compound	space group	case	theory	remark	result	experiment
NbMo	P2/m	-	PBE	-	formation energy per atom -0.07 eV/atom	-
monoclinic Mo$_{4}$SeTe$_{7}$	Pm, #6	-0.8% biaxial strain in the (001) plane	SCAN	doubtful	effective mass of electrons 0.48 m₀	-
Pb2ZrTiO6	I4mm	+0.75% biaxial strain in the (001) plane	PBEsol	without LO-TO splitting	top zone-centre optical mode 795 cm^-1	-
orthorhombic GeO$_{4}$Sn	Cmmm, #65	-	PBEsol	-	lowest ω$_{opt}$(Γ) (< 0 if imaginary) 114.0 cm^-1	-
trigonal Al$_{2}$CNTi$_{4}$	P-3m1, #164	at 10 GPa	LDA	-	DOS at the Fermi level 0.457 states/eV per atom	-
tetragonal O$_{6}$Sr$_{2}$TiZr	P4/mcc, #124	+1% biaxial strain in the (001) plane	rigid-ion Morse (force field)	-	atomic volume 13.3 Å³ per atom	-
3C-SiC	F-43m	-	WC	-	formation energy per atom -0.27 eV/atom	formation enthalpy -0.338 eV/atom (cubic, beta, 298.15 K)
palmierite-type Ba3Nb2O8	R-3m	+4.5% uniaxial strain along [1-100]	r²SCAN	-	unit-cell parameter a 6.246 Å; lattice parameter c 21.14 Å; ρ 5.214 g/cm³; average nearest-neighbor distance 2.029 Å; maximum first-shell bond length around barium 2.808 Å; avg. transverse strain ε$_{T}$ -1.134 %	unstrained Ba3Nb2O8 (R-3m): a = 6.048, c = 21.289 Å (diffraction)
spinel CdGa2O4	Fd-3m	-	PBEsol	-	ρ 6.512 g/cm³; average nearest-neighbor distance 2.034 Å; unit-cell parameter a 8.637 Å; average nearest-neighbor distance at the 6-coordinate Ga site 2.016 Å	density 6.62 g/cm³ (spinel, X-ray density), a = 8.601 Å (diffraction)
monoclinic CrMo$_{3}$N$_{4}$	C2/m, #12	at 5 GPa	LDA	-	magnetic moment 0.00 μ_B/atom	-
Ag	Fm-3m	-	r²SCAN	-	Fermi-surface average of v$_{F}$ 14.65 10⁵ m/s	-
monoclinic Al$_{2}$As$_{5}$Ga$_{2}$In	Cm, #8	+2% uniaxial strain along [010], other dimensions held	PBE	-	directionally averaged hole effective mass (harmonic mean) 0.089 m₀; strain energy E$_{s}$ 3.365 meV/atom; stress along the uniaxial loading direction (positive for tension) 2.202 GPa	-
NbTi3O8	C2/m	-	LAK	doubtful: it includes the strain energy of another functional's geometry	formation energy per atom -3.21 eV/atom	-
h-NSc	-	-	PBE	without LO-TO splitting	top zone-centre optical mode 496 cm^-1	NSc (Fm-3m): highest zone-centre phonon 340.7 cm⁻¹ (film, spectroscopic ellipsometry)
In2GaAlO6	#187	+1.2% biaxial strain in the (0001) plane	PBE0@PBE	-	calculated lowest direct bandgap 4.387 eV	-
cubic AgMgSbZn	F-43m, #216	-	PBE	-	density of states within about 0.2 eV of the Fermi energy 0.338 states/eV per atom; Fermi-surface average of v$_{F}$ 9.344 10⁵ m/s	-
Ti3InC	Pm-3m	on the lattice of Sc3InC	PBEsol	-	average nearest-neighbor distance 2.440 Å; average nearest-neighbor distance at the 2-coordinate Ti site 2.253 Å	-
H2FeO2	P-3m1	-	rVV10	-	ρ 3.579 g/cm³; average nearest-neighbor distance 1.213 Å; unit-cell parameter a 3.240 Å; lattice parameter c 4.586 Å; average nearest-neighbor distance at the 6-coordinate Fe site 2.153 Å	density 3.4 g/cm³ (C6 type), a = 3.258, c = 4.605 Å (hexagonal)
cubic LaSe	Fm-3m, #225	on the lattice of LaS	PBE	-	average nearest-neighbor distance 2.939 Å; average nearest-neighbor distance at the 6-coordinate Se site 2.939 Å	-
monoclinic FeKSe$_{2}$	C2/c, #15	-1.5% biaxial strain in the (001) plane	PBE	not the ground state	maximum first-shell bond length around potassium 3.529 Å; out-of-plane strain ε$_{⊥}$ for the (001) orientation 0.649 %	-
cubic Al$_{3}$GaN$_{4}$	P-43m, #215	-	PBE	doubtful: the result may have an error that comes from the set-up or the analysis	effective mass of electrons 0.35 m₀	-
hexagonal MoSSe	P-6m2, #187	-2.4% biaxial strain in the (0001) plane, other dimensions held	PBE+D3(BJ)	doubtful	low-frequency dielectric constant 14.4	-
trigonal Ag$_{2}$H$_{8}$SiZn	P3m1, #156	-	PET-MAD-S 1.6 (machine-learned potential)	-	atomic volume 13.7 Å³ per atom	-
Ru2Al9	P21/c	-	AM05	-	density of states within about 0.4 eV of the Fermi energy 0.377 states/eV per atom	-